Calculations on Si$_3$C$_2$ [Cm, no. 8] (under uniaxial strain of -1.6% in the [010] direction) with DFT-PBE yield a theoretical band gap of 0.00 eV. Calculations on bcc Ag with revPBE yield a theoretical band gap of 0.00 eV. In experiments on Ag (Fm-3m), the band gap is 0 eV (a metal, no gap). Calculations on Li2BiAsCl12 [P-1] with HSE06@PBE yield a theoretical band gap of 1.41 eV. With DFT-r2SCAN, we obtain for Ru$_2$LaP$_2$ [I4/mmm, no. 139] (biaxial ε$_∥$ = +2.4%, (110) plane) a theoretical band gap of 0.00 eV. In experiments on unstrained Ru2LaP2 (I4/mmm), the band gap is 0 eV (a metal, no gap). With DFT-PBE, we obtain for MgCdNi4O8 [I-4m2] a theoretical band gap of 0.00 eV. With DFT (LDA), we obtain for ordered In$_{0.5}$Ga$_{0.5}$S [P$\bar{3}$m1, no. 164] (biaxial ε$_∥$ = -0.75%, (0001) plane) a theoretical band gap of 0.92 eV. Calculations on CuCdO$_2$ [R3m, no. 160] (under uniaxial strain of -0.5% in the [0001] direction) with DFT-PBE yield a theoretical band gap of 0.00 eV. Calculations on Ti$_3$Sr$_2$BaO$_9$ [P$\bar{3}$m1, no. 164] (under biaxial strain of +1% in the (0001) plane, other dimensions fixed) with DFT-PBEsol yield a theoretical band gap of 1.73 eV. With SCAN, we obtain for Zr2CSi [Pmmn] a theoretical band gap of 0.00 eV. Calculations on CoPtGe$_2$ [Pmc2$_1$, no. 26] with WC yield a theoretical band gap of 0.00 eV. With r2SCAN+rVV10, we obtain for AlGaO$_3$ [Pm$\bar{3}$m, no. 221] a theoretical band gap of 0.00 eV. Experimentally, AlGaO3 (alloy, R-3c) has a band gap of 6.45 eV (film, XPS energy-loss onset). Calculations on AuLiO [Fddd, no. 70] (under an applied pressure of 20 GPa) with DFT-r2SCAN yield a theoretical band gap of 0.00 eV. With HSEsol, we obtain for RuSrO$_3$ [Imma, no. 74] a theoretical band gap of 0.00 eV. Measurements on RuSrO3 (Pnma) find a band gap of 0 eV (a metal, no gap). With rSCAN, we obtain for L12 LaSn3 [Pm-3m] a theoretical band gap of 0.00 eV. In experiments on it, the band gap is 0 eV (a metal, no gap). Calculations on LiBS$_2$ [P3m1, no. 156] (under uniaxial strain of +2% in the [0001] direction, other dimensions fixed) with HSE06@PBE yield a theoretical band gap of 1.68 eV. Calculations on Ag2Se [P212121] (+1.5% biaxial strain in the (001) plane) with PW91 yield a theoretical band gap of 0.00 eV. Measurements on unstrained Ag2Se (P212121) find a band gap of 0.07 eV (approximate).